At the SCAN level, Hf7ZrC2N2 [Pmm2, No. 25] (remark: doubtful: it includes the strain energy of another functional's geometry) shows a formation energy of -1.06 eV atom⁻¹.
At the BEEF-vdW level, Co4PtRh3 intermetallic [R3m, No. 160] shows a net spin moment of 1.05 Bohr magnetons per atom.
According to HSE06, FePt2Zn intermetallic [Pmmm, No. 47] (ferromagnetic alignment) has a computed bandgap of 0.00 eV.
At the r2SCAN level, AuAgIn2 intermetallic [P3m1, No. 156] (pressure: 2 GPa) shows a mean atomic volume of 20.6 Å³ per atom.
At the PBEsol level, MoPd4Au3 intermetallic [I4/mmm, No. 139] shows a N(E) within ~0.4 eV of EF of 0.812 states/eV per atom.
According to r2SCAN, A15 W has a theoretical density of 18.92 g cm⁻³, an average nearest-neighbor distance of 2.601 Å, a cell parameter a of 5.053 Å and a mean first-shell distance ⟨R⟩ for the W site of 2.912 Å. Experiment gives it a density of 19 g/cm³ (β-W (A15), X-ray density from lattice constant) and a = 5.046 Å (β-W, 298 K).
According to r2SCAN, Lu2PBi [P4/nmm, No. 129] has a N(E) within ~0.2 eV of EF of 0.153 states/eV per atom.
At the r2SCAN+rVV10 level, VTe2 (vanadium telluride) [P6_3mc, No. 186] (pressure: 1 GPa) (remark: doubtful) shows a maximum atom-resolved spin moment of 1.571 Bohr magnetons.
According to r2SCAN+D3(BJ), HfNbSnS6 (hafnium niobium tin sulfide) [P312, No. 149] has a mean atomic volume of 22.0 Å³ per atom.
According to r2SCAN, CsAsF4 [C2, No. 5] (remark: doubtful) has a reciprocal of the direction-averaged inverse hole effective mass of 5.731 m₀.
At the vdW-DF-C09 level, MnSiN2 [R-3m, No. 166] (remark: not the ground state) shows a net spin moment of 0.00 Bohr magnetons per atom.
At the PBEsol level, CoCu [P-3m1] (remark: without LO-TO splitting) shows a highest optical phonon frequency at Γ of 288 1/cm.
At the evGW0@r2SCAN level, BaYNaSe3 [Cmcm] shows a computed bandgap of 2.91 eV.
According to WC, MgNi2 intermetallic [Fd-3m, No. 227] has a N(E) within ~0.2 eV of EF of 0.958 states/eV per atom.
According to HSE06, PtF4 (platinum fluoride) [I4_1md, No. 109] ([110] axis strained by +1.5%, remaining dimensions unchanged) has a computed bandgap of 3.36 eV.
According to PET-OMat-S (machine-learned potential), ZnMn2TiO6 (zinc manganese titanium oxide) [R3, No. 146] (-0.75% (0001) biaxial strain) has a strain energy per atom of 1.264 meV atom⁻¹ and an average in-plane stress (tensile positive) of -2.515 GPa.
According to B1WC, SnSeO [P3_1, No. 144] (-1% (0001) biaxial strain) has a computed Eg (direct) of 2.317 eV.
According to TPSS, MgNb2B6 (magnesium niobium boride) [P6/mmm, No. 191] has a mean atomic volume of 9.2 Å³ per atom.
At the PBEsol level, NbCo3Ni2 intermetallic [P4/mmm, No. 123] shows a net spin moment of 0.89 Bohr magnetons per atom.
According to optB86b-vdW, Hg3S2Se [P63mc] (at 2 GPa) has a reflectance at 589 nm of 29.34 %, a real refractive index (589 nm) of 3.139, an extinction coefficient k at 589 nm of 0.800, a real refractive index (193 nm) of 1.978 and an extinction coefficient k at 193 nm of 1.959.
According to PBEsol, Fe4Co8In3Ga intermetallic [Pm-3m, No. 221] has a mean atomic volume of 12.3 Å³ per atom.
According to HSE06, LiNi2IO6 [R3] has a cell parameter a of 5.097 Å, a unit-cell edge length c of 14.02 Å, a theoretical density of 5.485 g cm⁻³ and an average nearest-neighbor distance of 1.916 Å.
At the r2SCAN level, HfSn2 [Cmcm] shows a formation energy of -0.20 eV atom⁻¹.
According to HISS, Rh2Ga2Sn intermetallic [P-3m1, No. 164] has a bulk modulus B of 163 GPa.
At the r2SCAN level, orthorhombic perovskite BiInO3 [Pna2_1, No. 33] (+2.25% (100) biaxial strain) shows a d_max from O to its first coordination shell of 2.475 Å and a strain component in the direction normal to (100) of -2.107 %.
According to r2SCAN+SOC, Zr6CSb [R-3] has a mean atomic volume of 21.0 Å³ per atom.
According to WC, NbCu3Al intermetallic [Cmcm, No. 63] has a computed bandgap of 0.00 eV.
According to PET-OMat-S (machine-learned potential), CdScAlS2Te2 [C2] has a mean atomic volume of 30.7 Å³ per atom.
At the M06-SX level, P [P4_2/mnm, No. 136] shows a computed bandgap of 0.00 eV. Measurements on P (orthorhombic black phosphorus (A17), Cmce) find a band gap of 0.35 eV.
At the LDA level, Ta2SiC [P6_3/mmc, No. 194] shows a N(E) within ~0.2 eV of EF of 0.323 states/eV per atom.
According to TASK, IrNi2Sn intermetallic [P4/mmm, No. 123] has a N(E) within ~0.2 eV of EF of 0.948 states/eV per atom and a ⟨vF⟩ of 2.314 10⁵ m/s.
According to SevenNet-l3i5 (machine-learned potential), Ti2TaSn [P42/mmc] (+1% biaxial strain in the (001) plane) has a mean atomic volume of 18.6 Å³ per atom.